DFT results

cadmium zinc oxide CdZn₂O₃ in Cm, no. 8
functional: RPBE
hole mass (harmonic mean over directions): 0.284 m_e

naquite (iron monosilicide), -3% uniaxial strain along [111]
functional: HSEsol
remark: doubtful: the step to a band edge, which was taken from another method's bands, may not hold here
theoretical band gap: 1.3 eV
expt.: unstrained FeSi (P213): band gap = 0.06 eV (electrical transport)

InSbNi₂O₆ in R3, no. 146
functional: PET-OMat-S+D3(BJ) (machine-learned potential)
volume: 11 Å³ per atom

tin silicide SnSi₉ in I-4, no. 82
functional: PET-OMat-S (machine-learned potential)
lowest optical phonon at the zone centre (negative if imaginary): 123.9 cm⁻¹